Within HSE06 hybrid DFT, Be2CON2 (Pmn21) is found to have a computed smallest valence-to-conduction band separation at the same k-point of 3.46 eV.
Within r²SCAN+rVV10, Cu2PSe4F (C2221) is found to have a heat of formation of -0.54 eV atom⁻¹.
Within r2SCAN meta-GGA, face-centered cubic Au is found to have a mean atomic volume of 17.5 Å³ per atom. Measurements on it find a volume of 16.96 Å³/atom (diffraction).
CuTiO3 (Cc) was studied in r²SCAN+U, where its mean atomic volume equals 10.3 Å³ per atom.
Ta7C (C2/m) was studied in r2SCAN meta-GGA, where its heat of formation equals -0.15 eV atom⁻¹.
The (112) surface of Ta2CoB2 (Immm) was studied in r2SCAN meta-GGA, where its γ_surf equals 3.25 J/m^2.
Within r2SCAN meta-GGA, Mn3Sc2In6Al13O36 (Cm) is found to have a net magnetization μ₀M with unconstrained spin directions of 0.01 T and a ΔE = E(FM) − E(lowest order, noncollinear included) of 227 meV per magnetic atom.
Within r2SCAN meta-GGA, Ni3Pd5Ag (Cmmm) (remark: the magnetic order is undecided) is found to have a highest magnetic moment on any atom of 1.10 μB, a μ_0M_s of 0.35 T, a Fermi-level spin polarization magnitude of 59 % and an energy of the lowest non-ferromagnetic order relative to the ferromagnetic state of 2 meV per magnetic atom.
Within r²SCAN+rVV10, ZnMnCrTe3 (Pm) is found to have a heat of formation of -0.39 eV atom⁻¹.
Cu2ZnMnIn2O6 (Pm) was studied in r²SCAN+U, where its bulk modulus K equals 125 GPa.
Within r²SCAN+rVV10, CuCoCr2Te6 (R3m) is found to have a net magnetization of 0.55 Bohr magnetons per atom.
Within r²SCAN+rVV10, KInSe2 (I4/mcm) is found to have a mean atomic volume of 27.9 Å³ per atom. As measured, KInSe2 (C2/c) has a volume of 31.17 Å³/atom (diffraction).
Fe3TiO6 (Pna21) was studied in r²SCAN+U, where its computed bandgap energy equals 1.28 eV.
In2Ge3Sb2 (Imm2) was studied in r²SCAN+rVV10, where its heat of formation equals 0.01 eV atom⁻¹.
LiCd2GaTe4 (I-42m) was studied in r²SCAN+rVV10, where its bulk modulus K equals 36 GPa.
AlSiO2(BO3) (Pca21) was studied in r²SCAN+rVV10, where its mean atomic volume equals 10.4 Å³ per atom.
Within r2SCAN meta-GGA, MoNi2Si2 (I4/mmm) is found to have a ρ_calc of 7.49 g/cc, a formation energy with respect to competing phases of 249 meV per atom, a cohesive energy of 5.12 eV atom⁻¹ and a D(E_F) of 0.52 per eV per atom.
the (10-12) Li4SrIn4Ge4 surface (P-3m1) was studied in r2SCAN meta-GGA, where its γ_surf equals 0.51 J/m^2.
Within r²SCAN+U, Ni3Fe2TeO9 (P3c1) is found to have a net magnetization of 0.13 Bohr magnetons per atom.
CuMnCrO4 (Imma) was studied in r²SCAN+rVV10, where its ρ_calc equals 5.57 g/cc, its formation energy with respect to competing phases equals 1 meV per atom and its cohesive energy equals 5.16 eV atom⁻¹.
Within r²SCAN+rVV10, β-AgIO3 is found to have a shear modulus of 16 GPa and a modulus of elasticity of 42 GPa.
BaMgSb2 (P-6m2) (start: HSE06) was studied in G₀W₀@HSE06 with spin-orbit coupling, where its classification margin from one-shot GW equals 0.14 eV.
Within AMSET (on r²SCAN's bands), In2Te5(I) (Cc) is found to have an electron mobility μ_n in the solar cell of 61.7 cm²/Vs and a μ_h in the photovoltaic cell of 25.0 cm²/Vs.
Within r²SCAN+rVV10, the (101) surface of NaCdInBi2 (P2/m) is found to have a γ_surf of 0.40 J/m^2.
the (13-1) NdTh2Sb3Te surface (Cc) was studied in r²SCAN+rVV10 (remark: may be polar), where its γ_surf equals 1.05 J/m^2.
Within r²SCAN+U, SrYCuFeO5 (P4mm) is found to have a mean atomic volume of 12.4 Å³ per atom.
Within r2SCAN meta-GGA, CaHg3As6O18Br2 (P1) is found to have a mean atomic volume of 14.9 Å³ per atom.
Within r²SCAN+rVV10, ordered Sn0.5Si0.5O2 (P21) is found to have a computed bandgap energy of 2.78 eV.
the (121) inverse perovskite Ba3SiO surface was studied in r2SCAN meta-GGA (remark: perhaps lowered by a distortion), where its γ_surf equals 0.49 J/m^2.
Within r²SCAN+U, Bi4Fe2O9 (Pc) is found to have a highest magnetic moment on any atom of 3.80 μB, a μ_0M_s of 0.00 T and an energy of the lowest non-ferromagnetic order relative to the ferromagnetic state of -67.3 meV per magnetic atom.
Within r2SCAN meta-GGA, LaAl2Si2 (I4/mmm) is found to have a mean atomic volume of 19.2 Å³ per atom.
Within r²SCAN+rVV10, Cu3As2 (P-421m) is found to have a heat of formation of 0.03 eV atom⁻¹.